First-principles data

Task: estimate the LDA result for tetragonal In3BN2P2 (space group P-4m2, tetragonal).
Answer: density of states within about 0.2 eV of the Fermi level 0.118 states/eV per atom

Task: estimate the HSE06 result for cubic Sr4Ga6O12Te (space group I-43m, cubic) (on the lattice of Sr4Al6O12Te).
Answer: calculated smallest direct gap 3.517 eV

Q: What does PBEsol give for rhombohedral CuCNTe (space group R3m, rhombohedral)?
A: The long-wavelength refractive index (mean over directions) is 2.338.

Q: What does PBEsol give for K3P (space group P63/mmc) (+2.4% biaxial strain in the (0001) plane)?
A: The volume is 35.7 Å³/atom.

Q: What does r2SCAN0 give for rhombohedral ordered ZnSe0.5Te0.5 (space group R3m, rhombohedral)?
A: The calculated smallest direct gap is 2.488 eV.
In experiments on ZnSe0.5Te0.5 (alloy, F-43m), the band gap is 2.12 eV.

Task: estimate the MACE-MPA-0 (machine-learned potential) result for tetragonal ordered GaP0.4As0.6 (space group I-4m2, tetragonal).
Answer: volume 22.5 Å³/atom

Q: What does optB88-vdW give for tetragonal ScHfPtZn (space group P4mm, tetragonal)?
A: The energy of formation is -0.76 eV/atom.

Task: estimate the r²SCAN result for rhombohedral ordered Mg0.5Hg0.5S (space group R-3m, rhombohedral) (+1% biaxial strain in the (0001) plane, other dimensions held).
Answer: energy relative to the unstrained cell 1.265 meV/atom and mean in-plane stress, positive in tension 0.820 GPa

Q: What does LDA give for rhombohedral ordered SnS0.25Te0.75 (space group R-3m, rhombohedral) (+2% uniaxial strain along [11-20]) (remark: doubtful: differences from other cells or methods may come from unequal k-meshes, smearings or other settings; without LO-TO splitting)?
A: The top optical phonon is 185 cm-1.

Q: What does PBEsol give for triclinic BeCdZn4S2TeSe3 (space group P1, triclinic)?
A: The longitudinal speed of sound in a polycrystal is 4.498 km/s, the transverse speed of sound in a polycrystal is 2.376 km/s and the elastic Debye temperature is 282.5 K.

Task: estimate the PBEsol result for chalcopyrite CdSiP2.
Answer: volume 20.9 Å³/atom

Q: What does PBEsol give for tetragonal Y3Cu (space group P4/mmm, tetragonal)?
A: The resistivity times mean free path, ρλ (in the basal plane) is 10.30 10⁻¹⁶ Ω m² and the resistivity times mean free path, ρλ (along c) is 23.78 10⁻¹⁶ Ω m².

Q: What does PET-OMat-S (machine-learned potential) give for Ti2RuCu (space group Fm-3m)?
A: The volume is 14.6 Å³/atom.

Q: What does PBEsol give for tetragonal CaMgSe2 (space group P4/mmm, tetragonal)?
A: The static permittivity is 23.1.

Task: estimate the PBEsol result for hexagonal LaTi3 (space group P-6m2, hexagonal).
Answer: density of states within about 0.2 eV of the Fermi level 1.252 states/eV per atom, Drude plasma energy (mean over directions) 4.007 eV, Drude plasma energy (in the basal plane) 4.576 eV, Drude plasma energy (along c) 2.509 eV, resistivity times mean free path, ρλ (mean over directions) 10.61 10⁻¹⁶ Ω m² and resistivity times mean free path, ρλ (in the basal plane) 8.411 10⁻¹⁶ Ω m²

Task: estimate the PBEsol0 result for monoclinic GeSe2O6 (space group P21/c, monoclinic) (-1% biaxial strain in the (100) plane).
Answer: calculated smallest direct gap 6.590 eV
In the lab, unstrained GeSe2O6 (P21/c) shows a band gap of 5.27 eV (powder, optical diffuse reflectance).

Q: What does r²SCAN give for monoclinic TiMoC (space group Cm, monoclinic)?
A: The volume is 12.5 Å³/atom.

Q: What does PBEsol give for tetragonal ordered WGe0.5Si1.5 (space group P4/mmm, tetragonal)?
A: The density of states within about 0.4 eV of the Fermi level is 0.170 states/eV per atom, the shear modulus (Hill average) is 186.7 GPa, the Young's modulus (Hill average) is 437.4 GPa, the elastic constant C11 is 476.0 GPa, the elastic constant C12 is 68.83 GPa and the elastic constant C13 is 99.33 GPa.

Task: estimate the SCAN result for tetragonal CdAc2O4 (space group I4/mmm, tetragonal) (on the lattice of MgAc2O4).
Answer: density of states within about 0.2 eV of the Fermi level 0.058 states/eV per atom

Q: What does HSE06 give for hexagonal BaAuIn (space group P-6m2, hexagonal)?
A: The lowest optical phonon at the zone centre (negative if imaginary) is 67.27 cm⁻¹.

Task: estimate the PBEsol result for tetragonal ScRh2CuB (space group P4/mmm, tetragonal).
Answer: bulk modulus 192 GPa

Task: estimate the PBEsol result for cubic HfRuCoGa (space group F-43m, cubic) (remark: without LO-TO splitting).
Answer: top optical phonon 225 cm-1

Q: What does HSE06 give for Mg2Cd3Se3Te2 (space group R3m) (-3.6% uniaxial strain along [0001], other dimensions held)?
A: The mean distance to the nearest neighbour is 2.628 Å, the shortest distance from Te to its first shell of neighbours is 2.720 Å and the longest distance from Te to its first shell of neighbours is 2.789 Å.

Task: estimate the HSEsol result for hexagonal ScNi2Al (space group P63/mmc, hexagonal).
Answer: calculated band gap 0.00 eV